compound	symmetry	method	result	lab value
24R-SiC	-	DFT-HSE06	volume per atom 10.3 Å^3/atom	volume 10.37 Å³/atom (24-layer polytype, diffraction)
TiGeO$_4$	P$\bar{4}$2$_1$m	r2SCAN+rVV10	mass per unit volume 5.19 g/cc; E$_{hull}$ (compound itself excluded from the hull) 45 meV per atom; cohesion energy 5.97 eV atom⁻¹	-
(10$\bar{1}$1)-oriented intermetallic La$_5$Al$_9$ surface	R$\bar{3}$m	DFT-r2SCAN	work function Φ 2.94 eV	-
GdB$_2$O$_4$(OH)	P2$_1$/c	DFT-r2SCAN	mass per unit volume 5.48 g/cc; E$_{hull}$ (compound itself excluded from the hull) 17 meV per atom; cohesion energy 6.39 eV atom⁻¹	-